First-principles data

TiV2NbO8 (Pm, No. 6) was studied in PW91, where its density of states within about 0.4 eV of the Fermi level equals 0.328 states/eV per atom, its spin polarisation near the Fermi level equals 41.67 % and its largest spin moment on one atom equals 1.251 μB.
Within DFT (PBEsol), FeCd13 (C2/m, No. 12) is found to have a density of states within about 0.4 eV of the Fermi level of 0.399 states/eV per atom, a spin polarisation near the Fermi level of -23.49 % and a largest spin moment on one atom of 2.128 μB.
Si4C3Ge (P6_3mc, No. 186) was studied in DFT (LDA), where its density of states within about 0.4 eV of the Fermi level equals 0.200 states/eV per atom.
HfZr2NbO8 (Pmm2, No. 25) (+1.6% uniaxial strain along [001], other dimensions held) was studied in DFT (PBEsol) (remark: doubtful), where its density of states within about 0.4 eV of the Fermi level equals 0.259 states/eV per atom.
PtNi7Ge7Si (Cm, No. 8) (+1.6% biaxial strain in the (001) plane) was studied in DFT (PBEsol), where its density of states within about 0.4 eV of the Fermi level equals 0.331 states/eV per atom and its mean in-plane stress, positive in tension equals 2.613 GPa.
Within r2SCAN+SOC, TaWMoP3 (P-6m2) is found to have a density of states within about 0.4 eV of the Fermi level of 0.389 states/eV per atom.
Within TPSS, MnFe2Pd2Ni7 (Pmm2, No. 25) (-1.6% uniaxial strain along [010]) is found to have a density of states within about 0.4 eV of the Fermi level of 0.709 states/eV per atom, a spin polarisation near the Fermi level of -46.44 % and a largest spin moment on one atom of 3.617 μB.
NbMoSe4 (Pmma, No. 51) (at 2 GPa) was studied in optB88-vdW (remark: doubtful), where its density of states within about 0.4 eV of the Fermi level equals 0.522 states/eV per atom.
Zr4Cr2C3N3 (P4mm) (spins ferromagnetic) was studied in DFT (PBE), where its density of states within about 0.4 eV of the Fermi level equals 0.382 states/eV per atom, its spin polarisation near the Fermi level equals 34.97 % and its largest spin moment on one atom equals 2.480 μB.
ordered CdS0.5Se0.5 (C2/m, No. 12) (on the lattice of Mn2SSe) was studied in DFT (LDA) (remark: doubtful), where its density of states within about 0.4 eV of the Fermi level equals 0.129 states/eV per atom.
Within DFT (LDA), CdSnTe2 (Cmmm, No. 65) (remark: doubtful) is found to have a density of states within about 0.4 eV of the Fermi level of 0.213 states/eV per atom.
Within TPSS, GeSi3C3Sn (Pm, No. 6) (-0.75% uniaxial strain along [001]) is found to have a density of states within about 0.4 eV of the Fermi level of 0.077 states/eV per atom.
Within DFT (PBEsol), ScRh6C2S2 (Pm, No. 6) (+1% biaxial strain in the (100) plane) is found to have a density of states within about 0.4 eV of the Fermi level of 0.590 states/eV per atom, an energy relative to the unstrained cell of 1.225 meV/atom and a mean in-plane stress, positive in tension of 1.504 GPa.
ordered Zr0.5Ti0.5N (P2/m, No. 10) (+2.4% uniaxial strain along [001], other dimensions held) was studied in DFT (LDA), where its density of states within about 0.4 eV of the Fermi level equals 0.382 states/eV per atom.
RuAl5 (R-3c, No. 167) was studied in DFT (r2SCAN), where its density of states within about 0.4 eV of the Fermi level equals 0.420 states/eV per atom.
Within PBE+D3(BJ), VTaSe4 (P-6m2, No. 187) (no spin) (remark: doubtful) is found to have a density of states within about 0.4 eV of the Fermi level of 0.728 states/eV per atom.
Within DFT (LDA), NbW2MoS8 (Pmm2) (+3% biaxial strain in the (010) plane) is found to have a density of states within about 0.4 eV of the Fermi level of 0.227 states/eV per atom, an energy relative to the unstrained cell of 26.77 meV/atom and a mean in-plane stress, positive in tension of 7.938 GPa.
MoTa2VO8 (Cm) (+0.5% biaxial strain in the (001) plane) was studied in DFT (r2SCAN), where its density of states within about 0.4 eV of the Fermi level equals 0.193 states/eV per atom, its spin polarisation near the Fermi level equals -3.76 % and its largest spin moment on one atom equals 1.631 μB.
Within DFT (PBEsol), CoNi4Si10 (Immm, No. 71) (-3% biaxial strain in the (100) plane, other dimensions held) is found to have a density of states within about 0.4 eV of the Fermi level of 0.188 states/eV per atom, an energy relative to the unstrained cell of 29.48 meV/atom and a mean in-plane stress, positive in tension of -13.35 GPa.
PtNiGe2 (P2_1/c, No. 14) (-3.6% uniaxial strain along [001]) was studied in DFT (r2SCAN), where its density of states within about 0.4 eV of the Fermi level equals 0.316 states/eV per atom and its uniaxial stress, positive in tension equals -5.853 GPa.
Within DFT (PBE), MnP-type FeAs (Pnma, No. 62) is found to have a density of states within about 0.4 eV of the Fermi level of 0.560 states/eV per atom and a largest spin moment on one atom of 0.935 μB. As measured, it has an ordered moment of 0.5 μB (orthorhombic MnP-type, powder, for Fe, 12 K, neutron diffraction).
Within r2SCAN+rVV10, TaWSe4 (P-3m1, No. 164) (+0.5% biaxial strain in the (0001) plane) is found to have a density of states within about 0.4 eV of the Fermi level of 0.339 states/eV per atom.
LiInTe2 (Imma, No. 74) was studied in DFT (PBEsol) (remark: doubtful), where its density of states within about 0.4 eV of the Fermi level equals 0.345 states/eV per atom.
HfZr3Si4 (Pmma) was studied in DFT (LDA), where its density of states within about 0.4 eV of the Fermi level equals 0.498 states/eV per atom.